Simulation summary

Crystal & Symmetry & System & Method & Remark & Result & expt. \\
\hline
Ra2SiSb4 & I-42d & temperature: 300, bands: hse06, carriers: electrons, doping: 19 & AMSET without the carriers' screening of phonons (r²SCAN's bands fitted to HSE06's, with spin-orbit coupling) & - & mobility of electrons at 300 K by AMSET 40 cm²/(V s); mobility of electrons at 300 K by AMSET along the second-best axis 37 cm²/(V s); share of polar phonons in the pure crystal's scattering of electrons at 300 K 99 %; rate at which polar phonons scatter electrons in the pure crystal at 300 K 79.0 per ps; mobility with 10¹⁹ electrons per cm³ at 300 K by AMSET 36 cm²/(V s); conductivity with 10¹⁹ electrons per cm³ at 300 K by AMSET 57 S/cm & - \\
MgAl2HfN4 & Pc & - & HSEsol & - & theoretical band gap 4.79 eV & - \\
VCrRbO₃F₃ & Pnma & - & r²SCAN+U & - & volume 13.9 Å³/atom & - \\
LiCo$_2$Si(210) surface & Fm-3m & no spin & r2SCAN meta-GGA & - & work function 3.77 eV & - \\
Ca$_3$FeSb & Pm-3m & - & r2SCAN meta-GGA & - & shear modulus 18 GPa; Young's modulus 45 GPa & - \\
TlCu$_3$In$_6$SiTe$_{13}$(110) surface & P1 & - & r²SCAN+rVV10 & may be polar & surface energy 0.45 J/m2 & - \\
inverse Heusler Fe2CoSi & F-43m & - & r2SCAN meta-GGA & - & bulk modulus 216 GPa & - \\
ZrNH & P-62m & - & HSE06 with spin-orbit coupling where it matters, at 300 K & - & density-of-states mass of the holes in HSE06 0.63 mₑ & - \\
PbThTeO$_6$ & P2$_1$2$_1$2$_1$ & - & HSE06 hybrid DFT & - & theoretical band gap 4.09 eV & - \\
AuInSiTe4 & I-4 & temperature: 900, bands: hse06, doping: 19 & Boltzmann transport at a constant relaxation time (r²SCAN's bands fitted to HSE06's, with spin-orbit coupling) & - & Seebeck coefficient with 10¹⁹ electrons per cm³ at 900 K from the bands alone -428 μV/K; conductivity mass with 10¹⁹ electrons per cm³ at 900 K 0.44 mₑ; complexity factor with 10¹⁹ electrons per cm³ at 900 K 3.1; peak power factor with electrons at 900 K for 10 fs 58.0 μW/(cm K²); peak power factor with electrons at 900 K for 10 fs along the best axis 70.0 μW/(cm K²); ratio of the best axis's peak power factor with electrons at 900 K to the worst axis's at that doping 2.0 & - \\
AgGeSbSe$_3$ & Cc & - & r2SCAN meta-GGA & - & volume 25.7 Å³/atom & - \\
BaTiWO$_6$ & Pmc2$_1$ & - & the Wannier-Mott model (on r²SCAN's masses and permittivity) & - & binding energy of the exciton by the Wannier-Mott model 0.305 eV; radius of the exciton by the Wannier-Mott model 4.5 Å & - \\
ordered Cs$_{1.5}$Rb$_{0.5}$PbSi & I-4c2 & - & HSE06 hybrid DFT & - & theoretical band gap 1.21 eV & - \\
zinc arsenide & Cmcm & - & r²SCANh & - & volume 20.0 Å³/atom & Zn3As2 (Pn-3m): volume 19.61 Å³/atom (diffraction) \\
NH4F & P63mc & - & optB86b-vdW & - & formation energy -0.91 eV/atom & formation enthalpy -464 kJ/mol (solid, 298 K) \\
NaGaSnP$_2$ & P6$_3$mc & temperature: 300 & Boltzmann equation in the hybrid HSE06 & - & mean lattice thermal conductivity at 300 K by the Boltzmann equation in HSE06 4.42 W/(m K); lattice thermal conductivity in HSE06 at 300 K in the worst direction 1.27 W/(m K); ratio of the lattice thermal conductivity in HSE06 at 300 K in the best direction to that in the worst 4.7; mean width of the phonons, as a share of their frequency, in HSE06 at 300 K 1.8 %; share of the lattice thermal conductivity that is tunnelling between modes at 300 K by the Boltzmann equation in HSE06 1.76 % & - \\